DFT results

crystal & symmetry & system & method & computed E$_{gap}$ [eV] & experimental value \\
\hline
HfZr3Co4Pd4In4 & P-43m & - & LDA & 0.00 & - \\
LaSH & P-6m2 & external pressure of 9 GPa & HSE06 & 2.80 & - \\
GaZn$_{2}$CuTe$_{4}$ & I-42m & - & HSE06 & 1.68 & - \\
AlTaK$_{2}$O$_{6}$ & Fm-3m & - & LDA & 0.00 & - \\
Ti$_{3}$Nb$_{2}$ZrGe$_{2}$Si & Amm2 & +1.2% equibiaxial strain in (010) & LDA & 0.00 & - \\
gamma-Si3N4 & Fd-3m & +3% biaxial strain in the (111) plane, other dimensions held & HSE06 & 4.10 & unstrained Si3N4 (Fd-3m): band gap = 4.85 eV (powder, soft X-ray emission and absorption) \\
CdPt$_{2}$Cr & P4/mmm & +2.4% axial strain in the [110] direction & PBEsol & 0.00 & - \\
Pb$_{3}$MgS$_{3}$Se & R3m & - & PBEsol & 0.15 & - \\